{"compound": "rhombohedral Al2PSb", "space_group": "R3m, #160", "system": "(0001) biaxial strain, ε_∥ = +1.6%, ε_⊥ = 0", "method": "DFT-PBE", "calculated smallest direct gap [eV]": 0.337}
{"compound": "rhombohedral In2PAs", "space_group": "R3m, #160", "method": "r2SCAN+rVV10", "calculated smallest direct gap [eV]": 0.479}
{"compound": "trigonal Sc2Al3BN6", "space_group": "P3m1, #156", "method": "WC", "calculated smallest direct gap [eV]": 2.181}
{"compound": "hexagonal cadmium monosulfide (CdS)", "space_group": "P63mc, #186", "system": "in the CdSe lattice", "method": "PBE+D3", "calculated smallest direct gap [eV]": 0.956, "experiment": "unstrained CdS (P63mc): band gap 2.42 eV (bulk)"}
{"compound": "trigonal GaY3N4", "space_group": "P3m1, #156", "method": "DFT-HSE06", "calculated smallest direct gap [eV]": 2.186}
{"compound": "tetragonal KLaZrTiO6", "space_group": "I-4, #82", "system": "-1.5% (001) biaxial strain", "method": "HSE03", "calculated smallest direct gap [eV]": 4.004}
{"compound": "realgar (AsS)", "space_group": "P21/c", "system": "+5.4% shear strain between [010] and [001]", "method": "r2SCAN+D3(BJ)", "calculated smallest direct gap [eV]": 1.999}
{"compound": "ZnSc2S4 thiospinel", "method": "DFT-HSE06", "calculated smallest direct gap [eV]": 1.515, "experiment": "band gap 2.1 eV (spinel)"}
{"compound": "ZB gallium monoarsenide", "system": "+1% [110] uniaxial strain", "method": "PBEsol0", "calculated smallest direct gap [eV]": 1.417, "experiment": "unstrained GaAs (cubic, F-43m): band gap 1.42 eV (direct)"}
{"compound": "orthorhombic yttrium monoaluminate (YAlO3)", "space_group": "Imma, #74", "method": "HSE06@PBE", "calculated smallest direct gap [eV]": 6.296}
{"compound": "CuAu-ordered Ga2PAs", "method": "HSE06@PBE", "calculated smallest direct gap [eV]": 1.928, "experiment": "GaP0.5As0.5 (alloy, F-43m): smallest direct gap 2.04 eV (polycrystal, 1e+17 carriers per cm³, 300 K, electroreflectance)"}
{"compound": "HfTiSe4", "space_group": "Pc", "method": "HSE03", "calculated smallest direct gap [eV]": 0.959}
{"compound": "cubic lead(II) titanate (PbTiO3)", "space_group": "Pm-3m, #221", "system": "in the PbZrO3 lattice", "method": "DFT-PBE", "calculated smallest direct gap [eV]": 1.724}
{"compound": "tetragonal RuAl3", "space_group": "P42/mnm, #136", "method": "revPBE", "remark": "doubtful: the gap is so narrow that the bands may be crossed or inverted", "calculated smallest direct gap [eV]": 0.786}
{"compound": "thortveitite-type cadmium diarsenate", "method": "HSE06@PBE", "calculated smallest direct gap [eV]": 3.625}
{"compound": "HfSSe", "space_group": "P3m1", "system": "+1.5% uniaxial strain along [0001]", "method": "GW (G₀W₀@PBE)", "calculated smallest direct gap [eV]": 2.419}
{"compound": "rock-salt lithium bromide", "space_group": "Fm-3m, #225", "method": "DFT-PBE", "calculated smallest direct gap [eV]": 5.037, "experiment": "band gap 7.6 eV"}
{"compound": "monoclinic GeSi7", "space_group": "Cm, #8", "system": "initial space group Cm", "method": "DFT-PBE", "calculated smallest direct gap [eV]": 0.895}
{"compound": "orthorhombic Ga3AlP2As2", "space_group": "Pmm2, #25", "method": "DFT-PBE", "calculated smallest direct gap [eV]": 1.093}
{"compound": "rutile nickelous fluoride", "space_group": "P42/mnm, #136", "method": "r2SCANh", "calculated smallest direct gap [eV]": 5.021, "largest spin moment on one atom [μB]": 1.776, "experiment": "band gap 9.0 eV, ordered moment 2 μB (tetragonal, for Ni, 23 K)"}
{"compound": "GaAlSeS", "space_group": "P3m1", "system": "+1.2% biaxial strain in the (0001) plane", "method": "GW (G₀W₀@PBE)", "calculated smallest direct gap [eV]": 2.465}
{"compound": "tetragonal HfGeSi2O8", "space_group": "I-4m2, #119", "system": "+2% (110) biaxial strain", "method": "DFT-PBEsol", "calculated smallest direct gap [eV]": 1.349}
{"compound": "cubic Ba2ZrPbO6", "space_group": "Fm-3m, #225", "system": "-3% (001) biaxial strain", "method": "HSE06@PBE", "calculated smallest direct gap [eV]": 4.181}
{"compound": "beta-K2Hg3Ge2S8", "system": "strained +1.12% in shear between [001] and [010]", "method": "DFT-PBE", "calculated smallest direct gap [eV]": 2.046}